## CdCrF6 in R-3
r2SCAN results
c lattice constant: 14.08 Å
density ρ: 4.341 g cm⁻³
avg. NN distance r_NN: 1.876 Å
measured: a = 5.14, c = 14.075 Å (diffraction)